Simulation summary

Task: estimate the a learned potential, on a structure that the potential relaxed and DFT didn't result for the lutetium zirconium nitride Lu<sub>9</sub>Zr<sub>10</sub>N<sub>20</sub> in R-3m, rhombohedral.
Answer: volume of the MLFF-optimized structure without DFT optimization 12.53 Å³ per atom, MLFF formation energy E<sub>form</sub> of the MLFF-optimised structure without DFT re-optimisation -1.897 eV/atom and ΔE<sub>MLIP</sub> vs. competing phases (MLIP-relaxed, not DFT-relaxed) 55 meV atom⁻¹

Q: What does r²SCAN give for BiSb2AsO6 in P-1?
A: The enthalpy of formation is -1.34 eV/atom.

Task: estimate the r²SCAN result for TiP-type ZrAs in P63/mmc.
Answer: crystal density 6.73 g/cm3, formation energy ΔE<sub>cp</sub> relative to the most competing phases -221 meV atom⁻¹, E<sub>coh</sub> per atom 5.61 eV/atom and DOS(E<sub>F</sub>) 0.34 per eV per atom

Task: estimate the r2SCAN+rVV10 result for SrCuP in P63/mmc.
Answer: enthalpy of formation -0.96 eV/atom

Task: estimate the HSE06 result for Ge<sub>3</sub>MgSe<sub>6</sub> in R3, rhombohedral.
Answer: theoretical bandgap 0.64 eV

Q: What does r2SCAN+U+rVV10 give for Cu<sub>18</sub>O<sub>19</sub> in P1, triclinic?
A: The crystal density is 6.31 g/cm3 and the formation energy ΔE<sub>cp</sub> relative to the most competing phases is 52 meV atom⁻¹.

Q: What does r²SCAN give for LiIr3O6 in Pnnm?
A: The volume per atom is 10.1 Å³ per atom.

Task: estimate the PBEsol result for the Ru-Al compound Ru<sub>9</sub>Al<sub>7</sub> in Pm-3m, cubic.
Answer: crystal density 8.61 g/cm3, formation energy ΔE<sub>cp</sub> relative to the most competing phases 40 meV atom⁻¹ and DOS(E<sub>F</sub>) 0.73 per eV per atom

Task: estimate the r²SCAN result for L12 Ni3Pd in Pm-3m.
Answer: shear modulus G 80 GPa and E-modulus 211 GPa

Q: What does the study of a defect (r2SCAN, against HSE06's band edges) give for a P dopant on a S site in AgAlBLiS<sub>4</sub> in I-4, tetragonal?
A: The defect formation energy (DFE) with E<sub>F</sub> at the center of the band gap, under defect-favoring growth conditions is 2.07 eV.

Task: estimate the r2SCAN+rVV10 result for the calcium bismuth oxide Ca<sub>2</sub>Bi<sub>10</sub>O<sub>17</sub> in P1, triclinic.
Answer: enthalpy of formation -1.59 eV/atom

Q: What does r²SCAN give for O<sub>9</sub>Si<sub>4</sub>Sr in P-6c2, hexagonal?
A: The enthalpy of formation is -3.07 eV/atom.

Task: estimate the r2SCAN+U result for the (0 1 0) surface of copper nickel tantalum oxide Cu<sub>3</sub>Ni<sub>2</sub>TaO<sub>6</sub> in C2/m, monoclinic (on: cation).
Answer: ΔE<sub>ads</sub>(CO) at a metal/metalloid cation site -0.68 eV, ΔE<sub>ads</sub>(H<sub>2</sub>O) at a metal/metalloid cation site -1.01 eV and ΔΔE_ads(CO − H<sub>2</sub>O) at a metal/metalloid ion site 0.33 eV

Q: What does PBEsol give for the vanadium molybdenum arsenide VMo<sub>9</sub>As<sub>8</sub> in P4/m, tetragonal?
A: The bulk modulus K is 164 GPa.

Q: What does r²SCAN give for CrB-type NiZr?
A: The crystal density is 7.53 g/cm3, the formation energy ΔE<sub>cp</sub> relative to the most competing phases is -69 meV atom⁻¹, the E<sub>coh</sub> per atom is 5.61 eV/atom and the DOS(E<sub>F</sub>) is 0.49 per eV per atom.
Measurements on NiZr (Cmcm) find a cohesive energy of 5.88 eV per atom (B33 (CrB type)).

Task: estimate the r²SCAN result for the barium oxide BaO<sub>3</sub> in Aea2, orthorhombic.
Answer: bulk modulus K 54 GPa

Task: estimate the r2SCAN+rVV10 result for the (131) surface of K3Ba2TaO6 in C2/m.
Answer: depth of the valence band maximum below the vacuum level in semilocal DFT 3.45 eV and electron affinity E<sub>ea</sub> calculated with a semilocal XC functional 0.01 eV

Q: What does RPBE give for the (1 1 1) surface of Ni-Pt compound NiPt<sub>7</sub> in Fm-3m, cubic (remark: on the NiPt3 side of (111), O next to Ni, H to Pt)?
A: The dissociative adsorption barrier of gas-phase H<sub>2</sub>O (RPBE) is 0.75 eV, the RPBE activation energy for H<sub>2</sub>O* dissociation is 0.99 eV and the RPBE energy of the H<sub>2</sub>O dissociation transition state relative to the gas-phase molecule and clean surface is 0.75 eV.

Q: What does PBEsol give for the titanium indium gallium boride Ti<sub>7</sub>In<sub>2</sub>Ga<sub>2</sub>B<sub>8</sub> in Pmn2<sub>1</sub>, orthorhombic?
A: The volume per atom is 12.0 Å³ per atom.

Task: estimate the r²SCAN result for the (0001) surface of Y3Ag2Al7 in R-3m.
Answer: surface energy σ 1.25 J/m^2

Task: estimate the r²SCAN result for the (2 1 1) surface of lanthanum yttrium aluminum oxide LaYAl<sub>2</sub>O<sub>6</sub> in Pmn2<sub>1</sub>, orthorhombic.
Answer: surface energy σ 1.53 J/m^2

Task: estimate the HSE06 result for orthorhombic Ru<sub>2</sub>Si<sub>3</sub>.
Answer: theoretical direct band gap 1.09 eV and theoretical band gap with SOC 1.08 eV
In experiments on Ru2Si3 (Pbcn), the band gap is 0.7 eV (orthorhombic, bulk sample, from intrinsic conduction, high-temperature resistivity) and the band gap is 0.7 eV (orthorhombic, resistivity vs temperature).

Task: estimate the HSE06 result for Li8CdSn4Te3S10 in C2.
Answer: theoretical direct band gap 2.84 eV and theoretical band gap with SOC 2.74 eV

Task: estimate the r²SCAN result for Fe2P-type Mn2P in P-62m.
Answer: volume per atom 12.4 Å³ per atom
When it is measured, the volume is 12.26 Å³/atom (diffraction).